Calculated properties

Task: estimate the GGA-PBEsol result for V2Ru4ZnSi (P4/nmm) (superlattice with a 2 + 2 repeat).
Answer: electronic DOS in a window of about ±0.4 eV centered on the Fermi energy 0.338 states/eV per atom

Q: What does r2SCAN+D3(BJ) give for Ca2Pd2Ga (Fdd2)?
A: The electronic DOS in a window of about ±0.4 eV centered on the Fermi energy is 0.433 states/eV per atom.

Q: What does r²SCAN give for RuPtCoNi2Al3 (R3m) (superlattice with a 1 + 1 repeat)?
A: The electronic DOS in a window of about ±0.4 eV centered on the Fermi energy is 0.684 states/eV per atom, the spin polarization ratio near the Fermi energy is -33.15 % and the maximum local spin moment is 1.960 μ_B.

Q: What does GGA-PBEsol give for Y3GaC (Pm-3m)?
A: The formation energy per atom is -0.52 eV atom⁻¹.

Task: estimate the r²SCAN result for Ti3Nb3Si2 (P21/m) (superlattice with a 2 + 2 repeat).
Answer: calculated band gap 0.00 eV

Task: estimate the PET-OMat-S (machine-learned potential) result for YScN2 (P4/nmm) (superlattice with a 2 + 2 repeat).
Answer: bulk elastic modulus 167 GPa

Q: What does EAM (force field) give for Co3Pt (Pmmn)?
A: The atomic volume is 11.7 Å^3/atom.

Q: What does HSE give for AgGaSeS (P-4m2) (superlattice with a 2 + 2 repeat)?
A: The Hill shear modulus is 21.70 GPa, the VRH Young's modulus is 58.12 GPa, the second-order elastic constant C11 is 101.2 GPa, the second-order elastic constant C12 is 26.93 GPa, the second-order elastic constant C13 is 49.40 GPa and the second-order elastic constant C33 is 88.48 GPa.

Q: What does HSE12 give for OsRuAl4 (P21/c) (superlattice with a 2 + 2 repeat)?
A: The atomic volume is 13.7 Å^3/atom.

Q: What does r²SCAN give for MnFe2Ge (P4/mmm)?
A: The atomic volume is 12.4 Å^3/atom.

Q: What does HSE give for Cs2Al2BiAsH2 (P3m1) (superlattice with a 2 + 2 repeat)?
A: The atomic volume is 27.5 Å^3/atom.

Task: estimate the MS1 result for Ir2CoNi (I-4m2).
Answer: electronic DOS in a window of about ±0.4 eV centered on the Fermi energy 1.139 states/eV per atom

Q: What does r²SCAN give for PdAl2 (Fm-3m)?
A: The formation energy per atom is -0.64 eV atom⁻¹.

Q: What does RPA@r2SCAN give for Ni3Si (Pm-3m)?
A: The formation energy per atom is -0.38 eV atom⁻¹.
Experimentally, Ni3Si (Pm-3m) has a formation enthalpy of -149 kJ/mol (298 K).

Task: estimate the PET-OMat-S (machine-learned potential) result for NdCo2Cd (Pmma).
Answer: ΘD (elastic) 269.4 K

Task: estimate the GGA-PBEsol result for NaLaNiCuAs2 (P-6m2) (superlattice with a 2 + 2 repeat).
Answer: atomic volume 19.8 Å^3/atom

Q: What does r2SCAN+D3(BJ) give for ordered Hf0.5Ti0.5Br1.5Cl1.5 (P-31m) (superlattice with a 2 + 2 repeat)?
A: The atomic volume is 27.7 Å^3/atom.

Task: estimate the r2SCAN-L result for CdZn2BiSb (P-3m1) (superlattice with a 2 + 2 repeat).
Answer: electronic DOS in a window of about ±0.4 eV centered on the Fermi energy 0.306 states/eV per atom

Task: estimate the HSE result for ordered Ba0.25Sr0.75InAs (I4mm).
Answer: calculated band gap 0.00 eV

Q: What does HSE give for PtMg3 (Pm-3m)?
A: The formation energy per atom is -0.52 eV atom⁻¹.
As measured, PtMg3 (P63cm) has a formation enthalpy of -215.6 kJ/mol, or -0.5586 eV/atom (powder, 298 K, solution calorimetry).

Q: What does LDA give for a 2D slab of SiP (parallel bilayer, P-on-P stacking)?
A: The conduction band minimum below the vacuum level is 4.76 eV.

Q: What does r²SCAN give for MgHfNbC (P2/m) (superlattice with a 1 + 1 repeat)?
A: The formation energy per atom is -0.45 eV atom⁻¹.

Q: What does GGA-PBEsol give for MnCdSe2 (P-3m1) (1 + 1 superlattice)?
A: The formation energy per atom is -0.34 eV atom⁻¹.

Task: estimate the r²SCAN result for In2Au4BiSb (Amm2) (2 + 2 superlattice).
Answer: formation energy per atom -0.11 eV atom⁻¹

Task: estimate the GGA-PBEsol result for CsGdSeS (P2/m) (superlattice with a 1 + 1 repeat).
Answer: mean bond length at the S site for 3-fold coordination 2.796 Å and mean bond length at the Se site for 3-fold coordination 2.869 Å

Q: What does SevenNet-0 (machine-learned potential) give for ordered LaCN2Br0.5Cl0.5 (P-1) (superlattice with a 2 + 2 repeat)?
A: The atomic volume is 16.8 Å^3/atom.

Task: estimate the r²SCAN result for Ta4MoWFe2 (P4/mmm) (1 + 1 superlattice) (remark: doubtful).
Answer: atomic volume 15.7 Å^3/atom

Task: estimate the GGA-PBEsol result for ordered EuZnSi0.5Ge0.5 (P-6m2) (superlattice with a 1 + 1 repeat).
Answer: magnetization M 2.33 μB per atom

Q: What does LDA give for YLuTa2S8 (P2/m) (1 + 1 superlattice) (remark: doubtful: it includes the strain energy of another functional's geometry)?
A: The formation energy per atom is -1.43 eV atom⁻¹.

Task: estimate the GGA-PBEsol result for SrCaO2 (R-3m) (1 + 1 superlattice).
Answer: atomic volume 15.2 Å^3/atom

Q: What does PET-OMat-S (machine-learned potential) give for Nb4P2BN (P-6m2) (superlattice with a 2 + 2 repeat)?
A: The Hill shear modulus is 101.5 GPa, the VRH Young's modulus is 260.7 GPa, the polycrystalline Poisson's ratio ν (Hill average) is 0.283, the isotropic aggregate VP is 7.029 km s⁻¹, the S-wave velocity of the polycrystalline material is 3.864 km s⁻¹ and the ΘD (elastic) is 532.2 K.

Q: What does r²SCAN give for Zn2VS4 (I-4)?
A: The electronic DOS in a window of about ±0.4 eV centered on the Fermi energy is 0.242 states/eV per atom, the spin polarization ratio near the Fermi energy is 99.96 % and the maximum local spin moment is 1.099 μ_B.